cooperite (PtS), [110]–[001] shear strain: +3.6%
functional: GFN1-xTB (tight binding)
remark: doubtful: it relaxed to a cell whose proportions differ from the given one's by over 8%
min. optical phonon freq. at Γ (imag. as negative): 75.80 1/cm

zincblende BeO
functional: vdW-DF2
volume: 7.3 Å³/atom
measured: BeO (P63mc): volume = 6.90 Å³/atom (diffraction)